CsKSnCl6 (space group I-4m2) / MACE-MPA-0 (machine-learned potential) / mean atomic volume: 32.3 Å^3/atom
SiO₂ (space group P6₂22, no. 180), (11-20) in-plane biaxial strain of -1% / r2SCAN+D4 / mean atomic volume: 13.5 Å^3/atom; vs measured: unstrained SiO2 (P6222): volume = 13.23 Å³/atom (diffraction)